crystal & space group & case & method & remark & static k value & lab value \\
\hline
rhombohedral Li$_{4}$HgN$_{2}$ & R-3m & - & GGA-PBEsol & - & 10.9 & - \\
orthorhombic YGaAl$_{3}$N$_{5}$ & Imm2 & (100)-plane biaxial strain: +1.5%, cell clamped out of plane & GGA-PBEsol & - & 11.1 & - \\
Cs2TeO4 & I4/mmm & on the lattice of Rb2TeO4 & r²SCAN & - & 15.3 & - \\
orthorhombic Al$_{4}$NP$_{2}$As & Pmm2 & - & GGA-PBEsol & doubtful & 12.8 & - \\
monoclinic BaPb$_{2}$V$_{6}$O$_{18}$ & C2 & - & GGA-PBEsol & - & 17.7 & - \\
tetragonal Ga$_{4}$BP$_{5}$ & I-4 & - & GGA-PBEsol & - & 12.7 & - \\
BaHOI & P63mc & - & r²SCAN+D3(BJ) & - & 6.9 & - \\
SrO3 & Aea2 & +3% shear strain between [100] and [010] & GGA-PBEsol & - & 10.2 & - \\
tetragonal Li$_{2}$BaHfO$_{4}$ & I-42m & - & PBEsol+U & - & 10.5 & - \\
cristobalite-type PNO & I2$_{1}$2$_{1}$2$_{1}$ & under uniaxial strain of -0.8% in the [100] direction & r²SCAN+D4 & - & 6.0 & - \\
monoclinic BaSrBi$_{2}$S$_{5}$ & Cm & applied [100]–[010] shear of +2.4% & r²SCAN & - & 52.7 & - \\
Sr2AsCl & R-3m & - & LDA & doubtful & 14.4 & - \\
RbNaMg2As2 & P4mm & - & r²SCAN & - & 12.8 & - \\
monoclinic CsNa$_{2}$SbSeS$_{3}$ & Cm & - & GGA-PBEsol & - & 7.9 & - \\
tetragonal ScZrTaO$_{6}$ & P4$_{2}$nm & - & r²SCAN & - & 35.0 & - \\
hexagonal copper aluminum disulfide & P6$_{3}$/mmc & - & LDA & - & 9.9 & CuAlS2 (I-42d): static permittivity = 7 \\
KLaS2 & R-3m & +3% uniaxial strain along [1-100] & r²SCAN & - & 12.5 & - \\
MgLaCuP2 & P3m1 & -1.6% biaxial strain in the (11-20) plane & r²SCAN & - & 19.2 & - \\
trigonal BaAg$_{2}$Te$_{2}$ & P-3m1 & - & GGA-PBEsol & doubtful & 15.1 & - \\
hexagonal CaCdNH & P6$_{3}$mc & - & PBEsol+D3(BJ)-ATM & - & 11.9 & - \\
FrLuSe2 & R-3m & - & r²SCAN+D3(BJ)-ATM & - & 12.0 & - \\
orthorhombic Ba$_{2}$Se$_{2}$S & Cmc2$_{1}$ & - & GGA-PBEsol & - & 17.4 & - \\
rhombohedral CdHgZn$_{3}$S$_{5}$ & R3m & - & GGA-PBEsol & doubtful & 11.3 & - \\
rhombohedral Cs$_{3}$K$_{2}$AgSb$_{2}$ & R-3m & - & GGA-PBEsol & - & 14.1 & - \\
tetragonal K$_{3}$CdH$_{5}$ & I4/mcm & - & r²SCAN & - & 8.5 & - \\
tetragonal YLuNbAsO$_{8}$ & I-4m2 & - & GGA-PBEsol & - & 11.7 & - \\
Li7TaO6 & R3 & +2.4% biaxial strain in the (0001) plane, other dimensions held & r²SCAN & - & 13.8 & - \\
tetragonal Na$_{2}$AuH$_{5}$ & I4mm & - & r²SCAN & - & 7.7 & - \\
trigonal InGaAlP$_{3}$ & P3m1 & - & GGA-PBEsol & doubtful & 12.5 & - \\
monoclinic Cu$_{3}$Sc$_{2}$AlO$_{6}$ & C2/m & - & GGA-PBEsol & - & 12.5 & - \\
Sc2InAlN4 & P2/m & - & GGA-PBEsol & - & 48.7 & - \\
orthorhombic Cs$_{2}$MgI$_{3}$Cl & Immm & - & r²SCAN & - & 8.3 & - \\